Calculated properties

r²SCAN run on LiNi2P2 in No. 139, +1.5% biaxial strain in the (001) plane finished: lattice constant a = 3.795 Å, lattice constant c = 9.025 Å, density = 4.758 g/cm³, mean distance to the nearest neighbour = 2.339 Å, shortest distance from P to its first shell of neighbours = 2.169 Å, longest distance from P to its first shell of neighbours = 2.230 Å; vs experiment: unstrained LiNi2P2 (I4/mmm): a = 3.764, c = 9.202 Å (diffraction)
r²SCAN run on Ca2HfZrSbP3 in Pm, +1% biaxial strain in the (001) plane finished: lattice constant a = 6.898 Å, lattice constant b = 3.956 Å, lattice constant c = 7.140 Å, density = 5.080 g/cm³, mean distance to the nearest neighbour = 2.744 Å, shortest distance from Hf to its first shell of neighbours = 2.629 Å
r²SCAN run on Sr2AlO3H in No. 107, -3% biaxial strain in the (110) plane finished: lattice constant a = 3.719 Å, lattice constant c = 12.46 Å, density = 4.848 g/cm³, mean distance to the nearest neighbour = 2.086 Å, shortest distance from Sr to its first shell of neighbours = 2.441 Å, longest distance from Sr to its first shell of neighbours = 2.703 Å
r²SCAN+D3(BJ) run on Te2Se in No. 160, -3% biaxial strain in the (0001) plane finished: lattice constant a = 3.941 Å, lattice constant c = 19.84 Å, density = 6.237 g/cm³, mean distance to the nearest neighbour = 2.872 Å, shortest distance from Te to its first shell of neighbours = 2.818 Å, longest distance from Te to its first shell of neighbours = 2.980 Å
r²SCAN run on chalcopyrite AgAlTe2, at 4 GPa finished: lattice constant a = 6.230 Å, lattice constant c = 11.78 Å, density = 5.666 g/cm³, mean distance to the nearest neighbour = 2.616 Å, shortest distance from Ag to its first shell of neighbours = 2.722 Å, longest distance from Ag to its first shell of neighbours = 2.722 Å; vs experiment: AgAlTe2 (chalcopyrite, I-42d) at ambient pressure: a = 6.309, c = 11.85 Å (298 K)
r²SCAN run on MgHg4S4Se in No. 160, +0.8% biaxial strain in the (0001) plane finished: lattice constant a = 4.237 Å, lattice constant c = 50.70 Å, density = 6.535 g/cm³, mean distance to the nearest neighbour = 2.551 Å, shortest distance from Mg to its first shell of neighbours = 2.453 Å, longest distance from Mg to its first shell of neighbours = 2.568 Å
r²SCAN+D3(BJ) run on ZrPtSSe3 in No. 156 finished: lattice constant a = 3.712 Å, lattice constant c = 11.51 Å, density = 6.714 g/cm³, mean distance to the nearest neighbour = 2.556 Å, shortest distance from Zr to its first shell of neighbours = 2.559 Å, longest distance from Zr to its first shell of neighbours = 2.689 Å
r²SCAN run on Ni2GaSi in No. 123 finished: lattice constant a = 2.787 Å, lattice constant c = 5.870 Å, density = 7.837 g/cm³, mean distance to the nearest neighbour = 2.411 Å